Simulation summary

Crystal, Symmetry, Case, Functional, Remark, Result, experiment
Sc2In3 intermetallic, "P4/m, no. 83", -, DFT (PBEsol), -, magnetic moment per atom 0.00 μ_B/atom, -
Nd2PbO, P4/nmm, -, Boltzmann equation in r2SCAN, "without scattering by electrons; metallic, and in good metals electrons carry most of the heat; the lattice part leaves out scattering by electrons, so may be too high", "κL,max/κL,min at 300 K (r2SCAN, BTE) 2.74; r2SCAN BTE phonon thermal conductivity κph in the direction of poorest heat conduction at 300 K 4.01 W m⁻¹ K⁻¹; average lattice thermal conductivity at 300 K from the Boltzmann transport equation with r2SCAN 8.66 W m⁻¹ K⁻¹; isotropically averaged lattice contribution to the thermal conductivity for a crystallite size of 20 nm at 300 K (DFT, r2SCAN) 3.51 W m⁻¹ K⁻¹", -
B3 BeS, -, -, r2SCAN meta-GGA, -, "lattice thermal conductivity along the a axis at 300 K from the Boltzmann transport equation with r2SCAN 149.96 W m⁻¹ K⁻¹; lattice thermal conductivity along the b axis at 300 K (BTE, r2SCAN) 149.96 W m⁻¹ K⁻¹; lattice thermal conductivity along the c axis at 300 K (BTE, r2SCAN) 149.96 W m⁻¹ K⁻¹; mean free path above which phonons carry half of the heat at 300 K (Boltzmann transport, r²SCAN) 153.5 nm; Tr(κL)/3 of the isotopically pure material at 300 K (BTE, r2SCAN functional) 162.59 W m⁻¹ K⁻¹; 4-phonon to total scattering rate ratio for heat-carrying modes (phonon BTE, r2SCAN, 300 K) 5.2 %", -
uranium iridium boride UIr3B2, "P6/mmm, no. 191", (10-10) surface, r2SCAN meta-GGA, -, surface formation energy 2.11 J m⁻², -
strontium zinc germanide Sr2Zn3Ge, "Cm, no. 8", -, r2SCAN meta-GGA, -, magnetic moment per atom 0.00 μ_B/atom, -
calcium yttrium iridium germanide Ca2YIr4Ge4, "I-42m, no. 121", (100) surface, r2SCAN meta-GGA, -, surface formation energy 1.48 J m⁻², -
sodium copper zirconium sulfide NaCuZrS3, "Cmcm, no. 63", -, r2SCAN meta-GGA, -, mass per unit volume 3.87 g/cm3; decomposition energy ΔEd (compound minus competing phases) -17 meV atom⁻¹; crystal binding energy relative to isolated atoms 4.67 eV per atom, -
calcium tin arsenide CaSn2As2, "R-3m, no. 166", -, r2SCAN+rVV10, -, incompressibility 50 GPa, -
ZrMoAl, Amm2, -, r2SCAN meta-GGA, -, mass per unit volume 6.63 g/cm3; decomposition energy ΔEd (compound minus competing phases) 22 meV atom⁻¹; crystal binding energy relative to isolated atoms 5.34 eV per atom; electronic density of states at the Fermi level N(EF) 0.85 per eV per atom, -
Li2CaGeO4, I-42m, -, HSE06 hybrid DFT, -, V/N 10.9 Å3/atom, volume 10.89 Å³/atom (diffraction)
tetragonal VLaO4, "I4_1/amd, no. 141", -, r2SCAN+rVV10, -, maximum M2 (longitudinal acoustic mode) 5.78 10⁻¹⁵ s³/kg; highest value of the Brillouin figure n⁷p²/(ρv) 307 10⁻⁹ m² s/kg; mean refractive index change per unit pressure 4.39 10⁻³ per GPa; maximum stress-optic coefficient 50.52 per TPa, -
strontium cobalt oxide Sr12Co10O27, "P1, no. 1", -, r2SCAN+U, -, incompressibility 102 GPa, -
LiBO2, I-42d, "element: B, hole: whole", "r2SCAN, with a whole hole", -, "B K-edge E0 (first inflection, FCH) 197.4 eV; photon energy of the first B K-edge NEXAFS peak (FCH) 197.9 eV; absorption cross-section at the first B K-edge peak with a full core hole 17.967 Mb; position of the boron K-edge absorption maximum in the full core-hole (FCH) approximation 197.9 eV", -
Zn2Ge2As3P, "C2, no. 5", -, r2SCAN meta-GGA, -, V/N 21.8 Å3/atom, -
ordered MoTe0.5S1.5, "P3m1, no. 156", (11-20) surface, r2SCAN+rVV10, -, surface formation energy 1.72 J m⁻², -
Cu3Ga intermetallic, "I4/mmm, no. 139", -, anisotropic Eliashberg theory in r2SCAN, -, anisotropic Eliashberg Tc (r2SCAN) 0.0 K, -